First-principles data

When Hg2GeTe4 (I-4) (-2% biaxial strain in the (100) plane) is calculated with GAM (remark: doubtful: the gap is so narrow that the bands may be crossed or inverted), the calculated band gap is 0.12 eV. Experiment gives unstrained Hg2GeTe4 (I-4) a band gap of 0.4 eV (polycrystal, Goldsmid-Sharp estimate from the measured Seebeck maximum).
We ran HSE06 on CsAgC2 (P42/mmc) and found that its atomic volume is 31.4 Å^3/atom.
When Nb4Si3 (I4/mmm) is calculated with GGA-PBEsol, the formation energy per atom is -0.45 eV atom⁻¹.
We ran HSE06 on WMnPbO6 (P312) (magnetic ordering: 90° spiral) (remark: doubtful: the k-mesh, or the interpolation on it, may be too coarse) and found that its ΔE vs. the calculation with initially parallel spins is 1.789 meV per Mn atom.
When CoPt2Ni3GeSi5 (Pmm2) is calculated with r²SCAN, the atomic volume is 12.7 Å^3/atom.
We ran GGA-PBEsol on InHf2Ge (P4/mmm) and found that its atomic volume is 19.3 Å^3/atom.
When Ca3SbBrCl2 (P4/mmm) is calculated with HSE06, the formation energy per atom is -1.96 eV atom⁻¹.
We ran GGA-PBEsol on MoHf4Ge3 (I4/mcm) (remark: without LO-TO splitting) and found that its ω_max(Γ) is 274 cm^-1.
We ran SevenNet-l3i5 (machine-learned potential) on ordered Ba0.5Ca0.5HfO3 (Amm2) and found that its atomic volume is 14.4 Å^3/atom.
When CuSrSeF (P4/nmm) ((001) plane strained biaxially by +1.5%, remaining dimensions unchanged) is calculated with RS-DDH, the calculated lowest direct band-gap energy E_dir is 2.446 eV and the median of the optical transition energies is 7.042 eV. Experimentally, CuSrSeF (P4/nmm) has a band gap of 2.8 eV (film, UV-vis-NIR optical transmission).
When Ta2NiF12 (P-1) is calculated with rVV10, the calculated band gap is 2.01 eV.
When YbKS2 (P63/mmc) is calculated with GGA-PBEsol, the elastic constant C33 is 86.62 GPa, the elastic constant C44 is 28.14 GPa, the Poisson's ratio (Hill) is 0.238, the longitudinal sound velocity v_l (polycrystalline) is 4.381 km s⁻¹, the polycrystalline transverse sound velocity is 2.568 km s⁻¹ and the Debye characteristic temperature from elastic data is 293.3 K.
We ran HSE06 on LiNbO3-type ZnGeO3 (R3c) (at 3 GPa) and found that its CBM effective mass is 0.27 m_0.
We ran rVV10 on Sb4TeSe3Cl4 (P3m1) (-1.6% biaxial strain in the (0001) plane) and found that its CBM effective mass is 0.21 m_0.
We ran MEAM (force field) on Ni2Co2Fe3Mn (Amm2) (external pressure of 20 GPa) and found that its atomic volume is 10.5 Å^3/atom.
We ran vdW-DF-C09 on PdPtGe2S6 (Cm) (on the lattice of PdPtSi2S6) and found that its calculated band gap is 0.95 eV.
We ran evGW0@r2SCAN on HgSr2AsSb (Cmc21) (under biaxial strain of +0.5% in the (001) plane) and found that its calculated lowest direct band-gap energy E_dir is 0.335 eV.
We ran optB88-vdW on CsTlF2 (Amm2) (remark: doubtful: it relaxed to a cell whose proportions differ from the given one's by over 8%) and found that its CBM effective mass is 0.49 m_0.
We ran rVV10 on Al4NiCoAg2 (P4mm) and found that its magnetic moment is 0.07 μ_B/atom.
We ran mBJ on Ba3As2S8 (P-3m1) ((0001) plane strained biaxially by +1.5%, remaining dimensions unchanged) and found that its harmonic mean of the directional hole effective masses is 1.084 m_0 and its median of the optical transition energies is 6.924 eV.
We ran SCAN on Mn2Al2BaO8 (P-3) (remark: doubtful: it includes the strain energy of another functional's geometry) and found that its formation energy per atom is -2.57 eV atom⁻¹.
We ran HSE06 on Pb5Sn6Si5 (P3m1) (at the lattice parameters of Sn6Ge5Si5) and found that its calculated band gap is 0.00 eV.
When Nb2Hf3Se9Te (P3m1) (at the lattice parameters of Hf3V2Se9Te) is calculated with r2SCAN+rVV10, the mean distance to the closest neighbouring atom is 2.652 Å and the average distance from the Nb site to its 6 nearest neighbors is 2.673 Å.
When BiIn3Ag12 (Im-3m) (-2.4% [001] uniaxial strain) is calculated with GGA-PBEsol, the strain energy is 0.740 meV/atom and the uniaxial normal stress (compression negative) is -0.296 GPa.
When NiPt2Ti3Si3 (Imm2) is calculated with SCAN (remark: doubtful: it includes the strain energy of another functional's geometry), the formation energy per atom is -1.08 eV atom⁻¹.
We ran HSE06 on Ga2S2Te (I41md) (+0.5% [100] uniaxial strain) (remark: doubtful: the cell may not be fully relaxed) and found that its atomic volume is 26.2 Å^3/atom.
When PtNi3 (P63/mmc) is calculated with HSE06, the DOS near E_F (about ±0.2 eV) is 0.394 states/eV per atom, the spin polarization near the Fermi level is -50.10 % and the highest spin moment of any atom is 1.079 μ_B.
We ran PET-MAD-S 1.6 (machine-learned potential) on ZnCd2Mg3S6 (P-4m2) (remark: without LO-TO splitting) and found that its ω_max(Γ) is 406 cm^-1.
We ran r²SCAN on RuCoMn3Ge3 (P6322) and found that its magnetic moment is 1.36 μ_B/atom.
We ran SevenNet-0+D3(BJ) (machine-learned potential) on SNF3 (Pnma) and found that its atomic volume is 15.0 Å^3/atom.
We ran rVV10 on Si2H8NO2P (P21/c) and found that its bulk modulus B_0 is 10 GPa.
We ran LDA on Ag2MgTeSe4 (Imma) (under biaxial strain of +1% in the (010) plane) (remark: doubtful: the k-mesh, or the interpolation on it, may be too coarse) and found that its DOS near E_F (about ±0.4 eV) is 0.338 states/eV per atom.